DFT results

- CdO2Sr [P4/mmm, tetragonal]: HSE06 mean atomic volume 15.0 Å^3/atom
- BaPdO3 [P6322]: SevenNet-0 (machine-learned potential) mean atomic volume 17.9 Å^3/atom
- PdGeS4 [P2/m], at 4 GPa: rVV10 (remark: doubtful: it relaxed to a cell whose proportions differ from the given one's by over 8%) mean atomic volume 18.5 Å^3/atom
- NaLiNb2S4 [P-3m1]: PBEsol mean atomic volume 16.4 Å^3/atom
- NaRbS2Zn [C2/c, monoclinic]: r²SCAN mean atomic volume 25.4 Å^3/atom
- ordered Ta0.6Nb0.4 [R-3m, rhombohedral]: r²SCAN mean atomic volume 18.0 Å^3/atom
- ordered Zr0.5Ti0.5Se2 [P2/m, monoclinic]: rVV10 mean atomic volume 24.2 Å^3/atom [experiment: volume 23.13 Å³/atom (diffraction)]
- FeInRh2 [Fm-3m, cubic]: LDA mean atomic volume 14.3 Å^3/atom